Simulation summary

| Crystal | Space group | System | Method | Remark | Highest zone-center phonon frequency [cm-1] | experimental value |
|---|---|---|---|---|---|---|
| Sr$_2$MgCd$_3$ | Cm | - | PET-OMat-S (machine-learned potential) | without LO-TO splitting | 192 | - |
| VPbO2 | R-3m | - | MACE-MPA-0 (machine-learned potential) | without LO-TO splitting | 403 | - |
| BaNd$_2$O$_4$ | Cmcm | - | MACE-MPA-0 (machine-learned potential) | without LO-TO splitting | 543 | - |
| Co$_2$Pd$_3$ | C2/m | - | GGA-PBEsol | without LO-TO splitting | 239 | - |
| CO2 | P42/mnm | at 4 GPa | DFT-LDA | without LO-TO splitting | 2447 | CO2 (alpha-CO2 (cubic), Pa-3): highest zone-centre phonon = 2344 cm⁻¹ (film, 65 K, infrared transmission spectroscopy) |
| Ti$_4$VC$_2$N$_3$ | R3m | - | PET-OMat-S (machine-learned potential) | without LO-TO splitting | 690 | - |
| ReFe$_6$Ge$_6$ | P6/mmm | - | PET-OMat-S (machine-learned potential) | without LO-TO splitting | 342 | - |
| SrLaCu$_2$Ge$_{12}$ | I4/mmm | - | PET-OMAD-S (machine-learned potential) | without LO-TO splitting | 246 | - |
| C28H16N2 | C2/c | at 6 GPa | PET-MAD-S 1.6+D3(BJ) (machine-learned potential) | without LO-TO splitting | 3258 | - |
| AlNbRu$_2$Co$_2$ | Imm2 | - | PET-OMat-S (machine-learned potential) | without LO-TO splitting | 357 | - |
| Nb$_2$Mn$_3$Au | P6$_3$/mmc | - | PET-OMat-S (machine-learned potential) | without LO-TO splitting | 300 | - |
| V3Mo5 | Im-3m | - | SevenNet-l3i5 (machine-learned potential) | without LO-TO splitting | 233 | - |
| Mn$_3$Pd$_{11}$ | C2/m | - | SevenNet-l3i5 (machine-learned potential) | without LO-TO splitting | 230 | - |
| MgY$_2$Ag | P4mm | - | PET-OMat-S (machine-learned potential) | without LO-TO splitting | 228 | - |
| Rb$_2$Sb$_2$TeSe$_3$ | P1 | - | MACE-MPA-0 (machine-learned potential) | without LO-TO splitting | 203 | - |
| Ca$_3$P$_2$O$_8$ | Cmce | - | PET-OMat-S (machine-learned potential) | without LO-TO splitting | 1000 | Ca3P2O8 (R-3m): highest zone-centre phonon = 1095 cm⁻¹ (powder, Raman) |
| Mn$_5$AlSi$_4$ | P4/mmm | - | PET-OMat-S (machine-learned potential) | doubtful: it relaxed to a cell whose proportions differ from the given one's by over 8%; without LO-TO splitting | 339 | - |
| Sc$_6$Sn$_2$C | P$\bar{3}$m1 | - | SevenNet-0 (machine-learned potential) | without LO-TO splitting | 461 | - |
| SrY2Cl8 | P4/mmm | - | SevenNet-l3i5 (machine-learned potential) | without LO-TO splitting | 252 | - |
| W6PtCu | P4/mmm | - | MACE-MPA-0 (machine-learned potential) | without LO-TO splitting | 179 | - |
| CsZn₂I₅ | C2 | - | GGA-PBEsol | without LO-TO splitting | 208 | - |
| Ba$_2$CN$_2$Cl$_2$ | C2/m | - | MACE-MPA-0 (machine-learned potential) | without LO-TO splitting | 1995 | - |
| ZrTi$_2$Nb$_6$ | C2/m | - | GGA-PBEsol | without LO-TO splitting | 203 | - |
| InAgSe$_2$ | P$\bar{4}$2$_1$m | - | GGA-PBEsol | without LO-TO splitting | 179 | InAgSe2 (I-42d): highest zone-centre phonon = 219 cm⁻¹ (single crystal, polarised far-infrared reflectivity at room temperature) |